## AlGaIn2P4 (space group R3m, #160)
PBEsol results
density: 4.103 g/cm³
mean distance to the nearest neighbour: 2.418 Å
lattice constant a: 4.007 Å
lattice constant c: 39.32 Å
mean distance from the P site to its 4 nearest neighbours: 2.456 Å

## CdSnO2 (space group P4mm), at 2 GPa
LDA results
calculated smallest direct gap: 0.923 eV

## PbCsCl2Br perovskite (space group P4/mmm, #123)
revPBE results
calculated smallest direct gap: 1.771 eV
lab value: PbCsCl2Br (alloy, Pnma): band gap = 2.88 eV

## spinel Y2CdS4 (space group Fd-3m), at 1 GPa
PBEsol results
remark: doubtful
static dielectric constant: 14.1

## HfGeSiO6 (space group P2, #3)
PBEsol results
remark: doubtful: it includes the strain energy of another functional's geometry
formation energy: -2.47 eV per atom

## MoTi3CN (space group Imm2, #44), +3% uniaxial strain along [010], other dimensions held
PBEsol results
density of states within about 0.2 eV of the Fermi level: 0.454 states/eV per atom
energy relative to the unstrained cell: 12.37 meV/atom
uniaxial stress, positive in tension: 10.45 GPa

## Nb2TiN3 (space group P2/m)
PBE results
mean distance from the Nb site to its 6 nearest neighbours: 2.199 Å

## Nb3O7F (space group Cmmm, #65)
PW91 results
volume: 12.4 Å³ per atom